Simulation summary

According to MACE-MPA-0 (machine-learned potential), O2-lithium cobalt oxide has a mean atomic volume of 8.5 Å³ per atom. In experiments on LiCoO2 (R-3m), the volume is 8.04 Å³/atom (298 K, diffraction).

At the MACE-MPA-0+D3(BJ) (machine-learned potential) level, MgSnZn₂O₄ (space group P-42m) (at 4 GPa) shows a lowest ω_opt(Γ) (< 0 if imaginary) of 58.07 cm⁻¹.

According to DFT (LDA), FeCo₃Pt₂ (space group P3m1) has an average DOS within approximately ±0.4 eV of the Fermi level of 1.118 states/eV per atom, a spin polarization P close to the Fermi level of -31.55 % and a maximum spin magnetic moment on a single atom of 2.728 μB.

At the DFT-PBEsol level, Ta₂TiVC₄ (space group C2/m) (uniaxially strained by -2.4% along [010]) shows an average DOS within approximately ±0.2 eV of the Fermi level of 0.397 states/eV per atom, a strain energy Es of 9.867 meV/atom and a σ (uniaxial, tension positive) of -12.71 GPa.

At the DFT (LDA) level, a nanosheet of Al₂SeS (remark: without LO-TO splitting) shows a highest phonon wavenumber at q = 0 (without LO–TO splitting) of 479 cm⁻¹.

According to HSE03, a nanosheet of TiPtS₃Se (remark: doubtful) has a conduction band minimum below the vacuum level of 5.07 eV.

According to PET-OMAD-S (machine-learned potential), ZnTlGaO₄ (space group R3m) (uniaxially strained by -2% along [11-20]) has a strain energy Es of 1.969 meV/atom and a σ (uniaxial, tension positive) of -2.582 GPa.

At the DFT-HSE06 level, a nanosheet of SbAlSe₂Te (cell parameters taken from SbScSe₂Te) (remark: doubtful) shows an ionization potential of 5.39 eV.